C6H6CaCl2N2O (Pc): theory against experiment

### Volume
| source | value | notes |
|---|---|---|
| r2SCAN+rVV10 | 12.98 Å³/atom | calculated |
| measured | 13.49 Å³/atom | 293 K, diffraction |